Computed values

ScGaAl2N4 (110) in P4mm (6.4 Å film) was studied in PBE, where its calculated smallest direct gap equals 0.876 eV.

A nanosheet of HfZrSSe3 in Pm (2 layers) was studied in HSE06@PBE, where its calculated smallest direct gap equals 1.306 eV.

Mg3SSeTe in Imm2 was studied in PBE+D3(BJ), where its calculated smallest direct gap equals 2.209 eV.

Within PBE+D3(BJ), a nanosheet of WSSe in P-3m1 (4 layers) is found to have a calculated smallest direct gap of 1.724 eV. Experimentally, WSSe (alloy, P63/mmc) has an optical gap of 1.77 eV (1 layer, micro-photoluminescence peak).

Within r2SCAN, a sheet of B4N3P in R-3m (1 layer) is found to have a calculated smallest direct gap of 3.923 eV.

Within HSE03, gamma-AlH3 is found to have a calculated smallest direct gap of 4.212 eV. As measured, AlH3 (R-3c) has an optical gap of 3.72 eV (powder, UV-vis diffuse reflectance absorption edge).

Within rVV10, rhombohedral ZnIn2S4 in R3m is found to have a calculated smallest direct gap of 0.229 eV. Measurements on it find an optical gap of 2.99 eV (from a fit that assumes a direct allowed transition, at 91 K, by optical absorption, on a single crystal).

Within HSE06, SiS2 in Pa-3 is found to have a calculated smallest direct gap of 0.169 eV.

Within PBEsol, the (100) surface of Ga4AlP5 in Imm2 (5.8 Å film) is found to have a calculated smallest direct gap of 0.722 eV.

Within HSE06@PBE, polar orthorhombic ZrO2 (100) (8.0 Å film) (remark: doubtful: the cells may differ in a second way, such as a distortion that only some of them made, so their differences needn't come from the stated change) is found to have a calculated smallest direct gap of 5.589 eV. Experiment gives bulk ZrO2 (monoclinic, P21/c) a smallest direct gap of 5.3 eV (electron energy loss spectroscopy).

GeSiN2O (010) in Cm (4.5 Å film) was studied in PBE, where its calculated smallest direct gap equals 0.750 eV.

Within LDA, a nanosheet of α-GeSe in Pnma (2 layers) is found to have a calculated smallest direct gap of 0.950 eV. Experiment gives GeSe (Pnma) a smallest direct gap of 1.52 eV (nanostructure, 4 layers, diffuse reflectance).